Simulation summary

| compound | symmetry | case | functional | remark | calculated E$_{gap}$ [eV] | lab value |
|---|---|---|---|---|---|---|
| NaLiB$_{2}$O$_{3}$F$_{2}$ | R32 | - | HSE06 | - | 8.2 | - |
| Ba$_{2}$Pd$_{3}$O$_{4}$Br$_{2}$ | I4/mmm | - | r2SCAN | - | 0.0 | - |
| CaTiS$_{2}$ | R$\bar{3}$m | - | HSE06 | - | 1.2 | - |
| LiSrSb | P6$_{3}$/mmc | - | DD-r2SCANH with spin-orbit coupling | - | 1.5 | - |
| tetragonal ErIr₂Si | I4₁/amd | no spin | PBE | 4f levels left out | 0.0 | - |
| LuAuO | P4/nmm | - | HSE06 | - | 0.0 | - |
| MnV$_{2}$O$_{6}$ (manganese metavanadate) | I4/mmm | - | PBE+U | - | 2.6 | MnV2O6 (C2/m): band gap = 1.31 eV (powder, diffuse reflectance) |
| LiScZr$_{2}$Se$_{6}$ | P$\bar{3}$1m | - | HSE06 | - | 1.2 | - |
| LuNi$_{4}$In | F$\bar{4}$3m | - | PBE | - | 0.0 | - |
| PbPdF$_{4}$ | I4/mcm | - | HSE06 | - | 3.0 | - |
| Mg2V2O5(OH)3 | P1 | - | HSE06 | - | 2.7 | - |
| MnFe$_{2}$B$_{3}$ | Pnma | - | r2SCAN | - | 0.0 | - |
| HfTi$_{4}$MnSb$_{2}$ | I4/mcm | - | r2SCAN | - | 0.0 | - |
| 4H-silicon carbide | - | - | HSE06 | - | 3.1 | band gap = 3.2 eV (4H, scanning tunnelling spectroscopy) |
| Ba$_{2}$Zn$_{4}$BiAs$_{3}$ | P2$_{1}$/m | - | HSE06 | - | 0.3 | - |
| RbTl$_{2}$Bi$_{3}$Te$_{6}$ | P$\bar{3}$m1 | - | HSE06 | - | 0.9 | - |
| CsAl$_{2}$F$_{7}$ | P4/mmm | - | HSE06 | - | 8.3 | - |
| tetragonal Cs₂NaBiI₆ | I4/m | - | r2SCAN+rVV10 | - | 2.9 | - |
| LaAuO3 | Pbcm | - | DD-r2SCANH with spin-orbit coupling | - | 3.9 | - |
| Mn$_{3}$Br$_{5}$ | Pm | - | PBE+U | - | 1.6 | - |
| ScF$_{3}$ (scandium trifluoride) | Pm$\bar{3}$m | - | HSE06 | - | 8.8 | - |
| Ba2SrTe4 | C2/m | - | HSE06 | - | 1.5 | - |
| GaAlAs2 | R3m | - | r2SCAN | - | 1.5 | - |
| Cs$_{2}$HgGeF$_{6}$ | Fm$\bar{3}$m | - | HSE06 | - | 5.0 | - |